DFT results

[DFT-r2SCAN] Pb3STe2 [I4/mmm, No. 139], (100) slab, thickness t = 11.1 Å: calculated E_gap = 0.22 eV
[DFT (LDA)] MoSeTe [P-3m1, No. 164], two-dimensional crystal, 1-layer: calculated E_gap = 1.34 eV
[HSEsol] zinc-blende AlP: calculated E_gap = 2.23 eV; vs experimental value: band gap 2.45 eV (300 K, indirect)
[DFT-HSE06] GeSn2N4 [P2_1/m, No. 11]: calculated E_gap = 1.90 eV
[DFT-PBE] B1 AlN, (001) slab, thickness t = 6.1 Å: calculated E_gap = 3.17 eV; vs experimental value: bulk AlN (hexagonal): band gap 6.2 eV (300 K, direct)
[HSE06@PBE] Al6P3Sb2As [C2, No. 5], (100) slab, thickness t = 18.4 Å: calculated E_gap = 1.36 eV
[revPBE] Hf3TiO8 [I-42m, No. 121]: calculated E_gap = 3.49 eV
[RPBE] HgZnSnS4 [I-4, No. 82]: calculated E_gap = 1.44 eV
[HSE06@PBE] YAl2N3 [Cmc21], (110) surface, 10.0 Å film: calculated E_gap = 3.07 eV
[HSE06@PBE] Ga5P2As3 [Cm, No. 8], (010) slab, thickness t = 7.9 Å: calculated E_gap = 1.69 eV; vs experimental value: bulk GaAs0.6P0.4 (alloy, F-43m): band gap 1.91 eV (300 K)
[HSE06@PBE] ilmenite-type LiNbO3 [R-3, No. 148], (10-11) slab, thickness t = 13.0 Å: calculated E_gap = 5.57 eV; vs experimental value: bulk LiNbO3 (R3c): optical gap 3.8 eV (single crystal, approximate, absorption edge at 330 nm)
[r2SCAN+rVV10] In2TeSe [R3m]: calculated E_gap = 0.40 eV
[optB86b-vdW] ε-Ti2N: calculated E_gap = 0.00 eV
[DFT-PBEsol] MgTa2O6 [P4_2/mnm, No. 136], (001) slab, thickness t = 18.4 Å: calculated E_gap = 2.66 eV; vs experimental value: bulk MgTa2O6 (P42/mnm): band gap 4.28 eV (absorption edge in optical transmission)
[DFT-PBE] GaSc3N4 [Cm, No. 8]: calculated E_gap = 1.35 eV
[DFT-r2SCAN] Cs3SrPb2Cl9 [P-3m1, No. 164]: calculated E_gap = 3.82 eV
[r2SCAN+rVV10] SnGeSeTe [Pm, No. 6]: calculated E_gap = 0.63 eV
[DFT-PBEsol] Th2Co3Au [P-6m2]: calculated E_gap = 0.00 eV
[HSE03] ZrTiO4 [Pmn2_1, No. 31]: calculated E_gap = 4.73 eV; vs experimental value: ZrTiO4 (alloy, Pbcn): band gap 3.65 eV (diffuse reflectance at room temperature)
[DFT-r2SCAN] Rb4Au7Sn2 [R-3m, No. 166]: calculated E_gap = 0.00 eV
[HSE06@PBE] Si3GeO8 [P3m1]: calculated E_gap = 6.31 eV
[DFT-r2SCAN] AgMg2GaSe4 [Pmn2_1, No. 31]: calculated E_gap = 2.06 eV
[PBE+D3(BJ)] CsI3 [Pnma, No. 62]: calculated E_gap = 1.88 eV; vs experimental value: band gap 1.79 eV (single crystal)
[DFT-PBEsol] NbWMoC3 [Amm2, No. 38]: calculated E_gap = 0.00 eV
[DFT (LDA)] Ga4Se3S [Cm, No. 8]: calculated E_gap = 0.86 eV
[vdW-DF-cx] WN, thin (11-20)-oriented layer, ~7 Å thick: calculated E_gap = 0.00 eV
[DFT-PBE] inverse perovskite Ti3AlN: calculated E_gap = 0.00 eV
[DFT-PBE] A-type Sc2O3, (0001) slab, thickness t = 11.1 Å: calculated E_gap = 3.91 eV; vs experimental value: bulk Sc2O3 (Ia-3): band gap 6.3 eV
[LAK] Ge2Sc2S5 [P-3m1, No. 164]: calculated E_gap = 1.33 eV
[HSEsol] YAl3N4 [Pmmm, No. 47]: calculated E_gap = 2.73 eV
[PBE+D3(BJ)] rutile-type SiO2, (110) slab, thickness t = 8.9 Å: calculated E_gap = 3.43 eV; vs experimental value: bulk SiO2 (P42/mnm): optical gap 8.75 eV (single crystal, 290 K, optical absorption threshold)
[DFT-HSE06] BeCd2Te3 [Imm2]: calculated E_gap = 2.13 eV